Calculated properties

We ran MACE-MPA-0 (machine-learned potential) on the zirconium nickel phosphide Zr2NiP in P21/m, #11 ((001) biaxial strain, ε = +2.4%) and found that its volume per atom is 17.1 Å3/atom.
When the lithium iron sulfide LiFeS2 in P-3m1, #164 (+1.8% shear, axes [0001] and [1-100]) is calculated with MACE-MPA-0 (machine-learned potential), the strain-induced change in total energy is 0.480 meV atom⁻¹ and the shearing stress is 0.587 GPa.
We ran PBE+D3 on Mg2SnGeO6 in R3 and found that its m_h* (harmonic average over directions) is 2.078 m0.
We ran WC on HfVO4 in Cmmm and found that its DOS within ~0.2 eV of E_F is 0.553 states/eV per atom, its spin polarisation of the electronic states near the Fermi level is 100 % and its max. atomic spin moment m_s is 1.002 μ_B.
When the Ni-Au-Sn compound Ni3Au3Sn2 in Pm, #6 is calculated with DFT-PBEsol, the formation enthalpy is -0.08 eV atom⁻¹.
We ran AM05 on the Co-Al compound CoAl3 in Pm-3m, #221 (+3% uniaxial deformation along [111]) (remark: doubtful) and found that its mean magnitude of the group velocity on the Fermi surface is 5.361 10⁵ m/s.
We ran DFT (LDA) on Ti2N2IBr in Pmm2, #25 (remark: without LO-TO splitting) and found that its top zone-centre optical mode is 659 cm-1.
When the tantalum molybdenum oxide TaMoO4 in P21/c, #14 is calculated with DFT-PBEsol, the net magnetization is 0.47 Bohr magnetons per atom.
We ran LDA+SOC on In2Ga2SeTe3 in Fmm2 and found that its calculated energy gap is 0.17 eV.
We ran DFT-PBEsol on LiNbO3-type ZnSnO3 in R3c and found that its CBM effective mass is 0.18 m0.
We ran DFT-PBEsol on the sodium zirconium sulfide NaZrS2 in R3m, #160 and found that its DOS within ~0.2 eV of E_F is 0.414 states/eV per atom and its mean magnitude of the group velocity on the Fermi surface is 4.831 10⁵ m/s.
When the Li-Sc-Nb-Rh compound Li2ScNbRh4 in R-3m, #166 is calculated with DFT-PBEsol, the DOS within ~0.2 eV of E_F is 0.496 states/eV per atom.
We ran DFT-PBE on SrPbSn2O6 in I-42m and found that its CBM effective mass is 0.42 m0.
When cubic lithium bismuthide is calculated with DFT-PBE, the volume per atom is 19.5 Å3/atom.
We ran DFT (LDA) on K4AsI in I4/mmm, #139 and found that its formation enthalpy is -0.77 eV atom⁻¹.
We ran DFT-PBEsol on fcc cobalt and found that its volume per atom is 10.5 Å3/atom. In the lab, Co (Fm-3m) shows a volume of 11.13 Å³/atom (diffraction).
We ran LAK on WSi in Cmmm (on the lattice of TiSi) and found that its DOS within ~0.2 eV of E_F is 0.696 states/eV per atom and its mean magnitude of the group velocity on the Fermi surface is 7.102 10⁵ m/s.
We ran SevenNet-l3i5 (machine-learned potential) on In3Li5O4 in P2 and found that its lowest zone-center optical phonon frequency (negative if imaginary) is -206.0 cm-1.
When the zirconium titanium silicide ZrTi3Si4 in Pm, #6 (ε_biax = +1.5% in the (001) plane, all other strains zero) is calculated with PET-OMat-S (machine-learned potential), the strain-induced change in total energy is 7.438 meV atom⁻¹ and the average in-plane stress (tensile positive) is 4.864 GPa.
We ran vdW-DF-C09 on Cd4S3Te in P3m1, #156 ((0001) biaxial strain, ε = -1.2%) and found that its volume per atom is 26.9 Å3/atom.
When eskolaite (chromia) (-2.25% uniaxial deformation along [0001]) is calculated with DFT (LDA), the max. atomic spin moment m_s is 2.703 μ_B. Experiment gives unstrained Cr2O3 (corundum, R-3c) an ordered moment of 2.76 μB (for Cr).
We ran PET-OMAD-S (machine-learned potential) on HfSnSi2O8 in Imm2, #44 ((001) biaxial strain, ε = -0.8%) and found that its volume per atom is 10.0 Å3/atom.
When GaAl11 in Amm2 is calculated with PBE+D3(BJ), the calculated energy gap is 0.00 eV.
When the zirconium tantalum aluminum carbide ZrTaAlC in P-3m1, #164 is calculated with DFT-r2SCAN, the DOS within ~0.2 eV of E_F is 0.314 states/eV per atom.
We ran AM05 on LaVO3 in R-3c (+4.5% shear strain between [11-20] and [1-100]) and found that its net magnetization is 0.40 Bohr magnetons per atom.
We ran HSEsol on AlGa3P2As2 in Cm, #8 (-1.5% uniaxial deformation along [001]) and found that its calculated energy gap is 1.88 eV.
We ran optB88-vdW on GeSi3O8 in Immm, #71 (ε_biax = +3% in the (010) plane, all other strains zero) and found that its calculated minimum direct band gap is 2.898 eV.
We ran optB86b-vdW on the Co-Cu-Sn compound CoCuSn2 in P-3m1, #164 ((11-20) biaxial strain, ε = -0.8%) and found that its DOS within ~0.2 eV of E_F is 0.641 states/eV per atom, its mean magnitude of the group velocity on the Fermi surface is 5.460 10⁵ m/s, its strain-induced change in total energy is 1.152 meV atom⁻¹ and its average in-plane stress (tensile positive) is -1.218 GPa.
When KLaFeTaO6 in P4mm is calculated with r2SCAN+rVV10 (remark: not the ground state; doubtful: it includes the strain energy of another functional's geometry), the formation enthalpy is -2.86 eV atom⁻¹.
When Li2NaBi in Fm-3m is calculated with SCAN, the volume per atom is 20.9 Å3/atom.
When GaAlN2 in P3m1 (+0.75% biaxial strain in the (0001) plane) is calculated with DFT-PBE, the static k value is 9.8.
We ran DFT-PBEsol on the hafnium nickel silicide HfNi2Si2 in I4/mmm, #139 (at 9 GPa) and found that its DOS within ~0.2 eV of E_F is 0.520 states/eV per atom.